Lu4Rh7Ge6 (Im-3m): theory against experiment

### Volume
| source | value | notes |
|---|---|---|
| r²SCAN | 16.56 Å³/atom | calculated |
| PBE | 16.94 Å³/atom | calculated |
| measured | 16.48 Å³/atom | diffraction |

### Lattice constant a
| source | value | notes |
|---|---|---|
| r²SCAN | 8.258 Å | calculated |
| measured | 8.243 Å | U4Re7Si6 type |